Computed values

## Al5Ga2P4Sb3 (space group R3m), +4.5% biaxial strain in the (11-20) plane
PBE0+SOC results
volume: 26 Å³/atom

## PtMo3 (space group P2/m)
DFT-HSE06 results
volume: 15 Å³/atom
lab value: PtMo3 (Pm-3n): volume = 15.50 Å³/atom (diffraction)

## Al7Ag (space group Cmmm)
DFT-r2SCAN results
volume: 16 Å³/atom

## BiSnCu (space group P63mc), at 2 GPa
r2SCAN-L results
volume: 24 Å³/atom

## Zn3AuPt2 (space group P4/mmm)
OFR2 results
volume: 15 Å³/atom

## PtPd2Cd (space group P4/mmm)
DFT-r2SCAN results
volume: 16 Å³/atom

## orthorhombic SiS2 (space group Ibam), -1.5% uniaxial strain along [100]
PET-MAD-S 1.6+D3(BJ) (machine-learned potential) results
volume: 24 Å³/atom
lab value: unstrained SiS2 (Ibam): volume = 24.65 Å³/atom (diffraction)

## SrO2 (space group Cmcm), -3% uniaxial strain along [100]
SevenNet-l3i5 (machine-learned potential) results
volume: 17 Å³/atom
lab value: unstrained SrO2 (I4/mmm): volume = 13.76 Å³/atom (diffraction)

## BeCu2Cl4 (space group I-42m), at 16 GPa
PET-OMat-S (machine-learned potential) results
volume: 15 Å³/atom

## ReTa4 (space group R-3m)
DFT-PBEsol results
volume: 17 Å³/atom

## La2Zr2O5Te2 (space group I4/mmm), at 6 GPa
DFT-r2SCAN results
volume: 19 Å³/atom

## Ta2O5 (space group Pmmn), -3% biaxial strain in the (001) plane
DFT-PBEsol results
volume: 13 Å³/atom
lab value: unstrained Ta2O5 (Pmmm): volume = 12.73 Å³/atom (diffraction)

## MnAsS4 (space group C2/m)
r2SCAN+rVV10 results
volume: 19 Å³/atom

## SnCu2BeTe4 (space group I-4)
DFT-r2SCAN results
volume: 27 Å³/atom

## Ga4Ca3Sr3As8 (space group C2)
rev-vdW-DF2 results
volume: 26 Å³/atom

## Li3Mg2BiO6 (space group C2/m)
r2SCAN-L results
volume: 10 Å³/atom

## ThSrBr6 (space group R-3)
PET-OMat-S+D3(BJ) (machine-learned potential) results
volume: 36 Å³/atom

## MnCaSi2O6 (space group R-3), -2% uniaxial strain along [11-20]
DFT-HSE06 results
volume: 13 Å³/atom
lab value: unstrained MnCaSi2O6 (C2/c): volume = 11.65 Å³/atom (diffraction)

## Sc4CN (space group P2/m)
DFT-HSE06 results
volume: 17 Å³/atom

## InTe-II, +1.2% biaxial strain in the (111) plane
DFT (LDA) results
volume: 28 Å³/atom
lab value: unstrained InTe (Fm-3m): volume = 29.22 Å³/atom (diffraction)

## RuCrNb2 (space group Fm-3m)
vdW-DF-C09 results
volume: 15 Å³/atom

## SnCoLa3 (space group Pm-3m), -0.8% biaxial strain in the (111) plane
OFR2 results
volume: 28 Å³/atom

## InGa3P2Sb2 (space group P-4m2), -2% biaxial strain in the (001) plane
DFT (LDA) results
volume: 24 Å³/atom

## Zr3In (space group P63/mmc)
MS1 results
volume: 22 Å³/atom
lab value: Zr3In (Pm-3m): volume = 22.18 Å³/atom (diffraction)

## AlLiS2 (space group P-3m1)
DFT-r2SCAN results
volume: 16 Å³/atom

## RbKH2I4 (space group I422)
BEEF-vdW results
volume: 39 Å³/atom

## BiLi4RbCsSb (space group Pmm2), at 4 GPa
DFT-HSE06 results
volume: 26 Å³/atom

## SrPtAs2O8 (space group C2/m)
DFT-PBEsol results
volume: 14 Å³/atom

## Al5InAsSb5 (space group P3m1), +1.5% biaxial strain in the (11-20) plane
PET-MAD-S 1.6 (machine-learned potential) results
volume: 30 Å³/atom

## anti-ReO3 Cu3N
MACE-MPA-0 (machine-learned potential) results
volume: 14 Å³/atom
lab value: volume = 13.87 Å³/atom (diffraction)

## Cd2Pt (space group Fm-3m)
DFT-r2SCAN results
volume: 22 Å³/atom

## GaBr2I (space group P-1), at 2 GPa
r2SCAN+D3(BJ) results
volume: 31 Å³/atom